Computed values

We ran DFT-PBE on ZrTiO4 [I-4m2] and found that its cell volume per atom is 13.1 Å3/atom. We ran DFT (LDA) on boron antimonide [F-43m, cubic] and found that its cell volume per atom is 17.4 Å3/atom. We ran PET-MAD-S 1.6 (machine-learned potential) on zinc-blende cuprous chloride [F-43m, cubic] and found that its cell volume per atom is 19.1 Å3/atom. In experiments on CuCl (F-43m), the volume is 19.90 Å³/atom (diffraction). When Ga$_{7}$As$_{2}$P$_{2}$Sb$_{3}$ [P1, triclinic] is calculated with DFT-PBE, the cell volume per atom is 25.2 Å3/atom. When Cs8Mg4Sb3AsI4 [P1] is calculated with DFT (LDA), the cell volume per atom is 42.5 Å3/atom. When Lu$_{6}$AlGaO$_{12}$ [R-3, rhombohedral] is calculated with DFT-r2SCAN, the cell volume per atom is 12.5 Å3/atom. We ran DFT (LDA) on SnGeSeS$_{3}$ [Pm, monoclinic] and found that its cell volume per atom is 21.2 Å3/atom. We ran MACE-MPA-0 (machine-learned potential) on antifluorite lithium selenide and found that its cell volume per atom is 18.5 Å3/atom. Measurements on Li2Se (Fm-3m) find a volume of 18.05 Å³/atom (diffraction). We ran DFT (LDA) on ordered Si$_{1.5}$Ge$_{1.5}$N$_{4}$ [C2, monoclinic] and found that its cell volume per atom is 10.1 Å3/atom. We ran rVV10 on SnGeSeS [Pm, monoclinic] and found that its cell volume per atom is 25.6 Å3/atom. We ran DFT-PBEsol on matlockite-type yttrium oxychloride and found that its cell volume per atom is 16.4 Å3/atom. When it is measured, the volume is 16.75 Å³/atom (diffraction). We ran DFT (LDA) on alpha-SnO [P4/nmm] and found that its cell volume per atom is 16.7 Å3/atom. As measured, it has a volume of 17.48 Å³/atom (diffraction). We ran DFT-PBE on CdSn$_{2}$O$_{3}$ [Cm, monoclinic] and found that its cell volume per atom is 18.7 Å3/atom. We ran DFT-PBE on CePtSi$_{2}$ [Cmcm, orthorhombic] and found that its cell volume per atom is 18.9 Å3/atom. In the lab, it shows a volume of 18.99 Å³/atom (diffraction). We ran DFT-PBE on cubic gallium antimonide and found that its cell volume per atom is 30.0 Å3/atom. We ran DFT-PBE on AuCuSn2 [P-3m1] and found that its cell volume per atom is 21.5 Å3/atom. We ran PET-OMAD-S (machine-learned potential) on Ga$_{2}$AlAs$_{2}$P [I-4m2, tetragonal] and found that its cell volume per atom is 21.9 Å3/atom. When ordered Ge$_{0.5}$Si$_{0.5}$O$_{2}$ [C2, monoclinic] is calculated with DFT-PBE, the cell volume per atom is 15.8 Å3/atom. When GaAl3O6 [R3] is calculated with SevenNet-l3i5 (machine-learned potential), the cell volume per atom is 9.1 Å3/atom. When FeSi-type osmium monosilicide is calculated with SevenNet-0+D3(BJ) (machine-learned potential), the cell volume per atom is 12.9 Å3/atom. When it is measured, the volume is 13.22 Å³/atom (diffraction). We ran MACE-MPA-0 (machine-learned potential) on GeSnSi$_{2}$O$_{8}$ [Immm, orthorhombic] and found that its cell volume per atom is 9.6 Å3/atom. We ran SevenNet-0 (machine-learned potential) on calcite-type indium orthoborate and found that its cell volume per atom is 10.9 Å3/atom. Measurements on InBO3 (R-3c) find a volume of 10.36 Å³/atom (296 K, diffraction). When Sr2PbO4-type cadmium orthostannate is calculated with DFT-PBEsol, the cell volume per atom is 12.6 Å3/atom. Experiment gives Cd2SnO4 (Pbam) a volume of 12.51 Å³/atom (diffraction). When VW$_{2}$SiGe$_{5}$ [Cm, monoclinic] is calculated with DFT-r2SCAN, the cell volume per atom is 14.6 Å3/atom. We ran DFT-r2SCAN on ScAl$_{2}$B$_{5}$N$_{8}$ [Cm, monoclinic] and found that its cell volume per atom is 7.9 Å3/atom. When Be2AlGa3O8 [Pm] is calculated with DFT-PBE, the cell volume per atom is 11.4 Å3/atom. We ran LAK on ordered Sn$_{0.5}$Si$_{0.5}$ [P6$_{3}$mc, hexagonal] and found that its cell volume per atom is 28.4 Å3/atom. We ran RPBE on tetragonal BaTiO3 [P4mm] and found that its cell volume per atom is 14.0 Å3/atom. As measured, it has a volume of 12.86 Å³/atom (diffraction). When Hf$_{2}$ReZn [Fm-3m, cubic] is calculated with DFT-PBEsol, the cell volume per atom is 17.3 Å3/atom. We ran MACE-MPA-0 (machine-learned potential) on Cd$_{2}$Mg$_{3}$ZnO$_{6}$ [P1, triclinic] and found that its cell volume per atom is 13.7 Å3/atom. We ran PW91 on Ag$_{3}$Sn [Pmmn, orthorhombic] and found that its cell volume per atom is 19.6 Å3/atom. In the lab, it shows a volume of 18.49 Å³/atom (diffraction). When 1T-titanium diselenide is calculated with PBE+D3(BJ), the cell volume per atom is 20.5 Å3/atom. Measurements on it find a volume of 21.60 Å³/atom (diffraction).